Simulation summary

When KBr (Fm-3m) is measured, the volume is 35.69 Å³/atom (diffraction). PBE gives rock-salt KBr (Fm-3m, No. 225) a mean atomic volume of 37.6 Å³ per atom. When unstrained Pt (Fm-3m) is measured, the volume is 15.08 Å³/atom (diffraction). EAM (force field) predicts that Pt (Fm-3m) (-1.6% uniaxial strain along [110]) has a mean atomic volume of 15.0 Å³ per atom. Measurements on unstrained TaB2 (P6/mmm) find a volume of 8.93 Å³/atom (diffraction). PET-MAD-S 1.6 (machine-learned potential) predicts that AlB2-type TaB2 (P6/mmm, No. 191) (-3.6% uniaxial strain along [11-20]) has a mean atomic volume of 9.0 Å³ per atom. When Li (Fm-3m) is measured, the volume is 21.35 Å³/atom (diffraction). PBE predicts that Li (Fm-3m) has a mean atomic volume of 20.3 Å³ per atom. In the lab, InP (F-43m) shows a volume of 25.03 Å³/atom (diffraction). r2SCAN predicts that zinc-blende InP (F-43m, No. 216) has a mean atomic volume of 25.7 Å³ per atom. As measured, CdSe (P63mc) has a volume of 28.05 Å³/atom (diffraction). CHGNet 0.3.0 (machine-learned potential) predicts that CdSe (Fm-3m) has a mean atomic volume of 24.3 Å³ per atom. In experiments on CaTe (Fm-3m), the volume is 31.93 Å³/atom (diffraction). LDA predicts that rock-salt CaTe has a mean atomic volume of 29.9 Å³ per atom. When NaNO2 (Imm2) is measured, the volume is 13.00 Å³/atom (30 K, diffraction). PBEsol predicts that NaNO2 (Imm2, No. 44) has a mean atomic volume of 13.2 Å³ per atom. Measurements on unstrained NaCl (Fm-3m) find a volume of 22.19 Å³/atom (diffraction). PBEsol predicts that rock-salt NaCl (Fm-3m, No. 225) (+1.5% biaxial strain in the (001) plane) has a mean atomic volume of 22.3 Å³ per atom. PBEsol predicts that NiRuAl2 (Fm-3m, No. 225) has a mean atomic volume of 12.5 Å³ per atom. In experiments on HfZn2 (Fd-3m), the volume is 16.34 Å³/atom (diffraction). revPBE gives C15 HfZn2 a mean atomic volume of 16.9 Å³ per atom. PBEsol gives rock-salt HfC (Fm-3m, No. 225) a mean atomic volume of 12.2 Å³ per atom. In experiments on LaAlGe (I41md), the volume is 23.23 Å³/atom (diffraction). PBEsol gives LaAlGe (I4_1md, No. 109) a mean atomic volume of 22.8 Å³ per atom. Experimentally, IrSn2 (Fm-3m) has a volume of 21.22 Å³/atom (diffraction). PBE gives IrSn2 (Fm-3m, No. 225) a mean atomic volume of 22.1 Å³ per atom. Experiment gives unstrained AlAs (F-43m) a volume of 22.67 Å³/atom (diffraction). PBEsol gives zinc-blende AlAs (F-43m, No. 216) (+2.25% uniaxial strain along [111]) a mean atomic volume of 23.2 Å³ per atom. PET-MAD-S 1.6 (machine-learned potential) predicts that ordered AlP0.5As0.5 (P-4m2, No. 115) has a mean atomic volume of 21.7 Å³ per atom.